With rVV10, we obtain for rock-salt RbBr in Fm-3m a bulk elastic modulus of 16 GPa. As measured, RbBr (Fm-3m) has a bulk modulus of 13.7 GPa (295 K, average of room-temperature measurements in Landolt-Börnstein).

Calculations on 2H-MoSe2 in P63/mmc with HSE06+D3 yield a bulk elastic modulus of 69 GPa. In experiments on it, the bulk modulus is 45.7 GPa.

Calculations on metallic lead in Fm3̄m with OFR2 yield a bulk elastic modulus of 50 GPa. Measurements on it find a bulk modulus of 44 GPa (approximate value).

With DFT (r2SCAN), we obtain for B2 NiAl in Pm-3m a bulk elastic modulus of 179 GPa. As measured, NiAl (Pm-3m) has a bulk modulus of 158 GPa.